{"compound": "CsTlP2S6", "space_group": "Imm2, no. 44", "system": "+1.2% equibiaxial strain in (100)", "method": "PBE0@PBE", "computed direct gap Eg,dir [eV]": 3.552}
{"compound": "ordered InAs0.5P0.5", "space_group": "P-4m2, no. 115", "system": "[001] axis strained uniaxially by +2%", "method": "PET-OMAD-S (machine-learned potential)", "remark": "without LO-TO splitting", "maximum zone-center phonon frequency (no LO-TO splitting) [cm-1]": 295}
{"compound": "Ti2GeO", "space_group": "Cmmm, no. 65", "method": "MACE-MPA-0 (machine-learned potential)", "remark": "doubtful: it relaxed to a cell whose proportions differ from the given one's by over 8%", "lowest zone-center optical phonon frequency (negative if imaginary) [cm-1]": -85.34}
{"compound": "RbLiPb2Cl6", "space_group": "P4/mmm, no. 123", "system": "at a pressure of 3 GPa", "method": "HSE06@PBE", "computed direct gap Eg,dir [eV]": 2.452}
{"compound": "LiGa2", "space_group": "P6/mmm, no. 191", "method": "PBEsol", "remark": "without LO-TO splitting", "maximum zone-center phonon frequency (no LO-TO splitting) [cm-1]": 262}
{"compound": "Ca2ZrTiO6", "space_group": "P4mm, no. 99", "method": "MS2", "effective mass of electrons [m_e]": 0.79}
{"compound": "TiS", "space_group": "P-6m2, no. 187", "system": "+2% uniaxial deformation along [0001], cell otherwise fixed", "method": "PET-OMAD-S (machine-learned potential)", "lowest zone-center optical phonon frequency (negative if imaginary) [cm-1]": 338.6}
{"compound": "antiperovskite Ca3SnO", "space_group": "Pm-3m", "system": "+6.75% shear strain between [001] and [110]", "method": "r²SCAN", "mean nearest-neighbour distance [Å]": 2.598, "shortest Ca–X distance (X in the first shell) [Å]": 2.414, "maximum first-shell Ca–neighbour separation r_max [Å]": 2.415}
{"compound": "GeZn3O4", "space_group": "P3m1", "method": "PBE", "effective mass of electrons [m_e]": 0.24}
{"compound": "Al3As2Sb", "space_group": "I-4m2", "method": "PBE", "reciprocal of the direction-averaged inverse hole effective mass [m_e]": 0.198, "G_VRH [GPa]": 35.28, "E_VRH [GPa]": 88.58, "elastic stiffness c11 [GPa]": 114.3, "elastic stiffness c12 [GPa]": 23.38}
{"compound": "CoBi2GeO6", "space_group": "R3, no. 146", "method": "r²SCAN", "mean density of states in a window of roughly ±0.2 eV centred on EF [states/eV per atom]": 0.503, "spin polarization near the Fermi level [%]": -100, "maximum local spin moment [Bohr magnetons]": 2.631}
{"compound": "Y3GaO6", "space_group": "R3, no. 146", "method": "r²SCAN", "computed energy band gap [eV]": 4.95, "measured": "Y3GaO6 (Cmc21): band gap = 5.49 eV (powder, UV-visible absorption)"}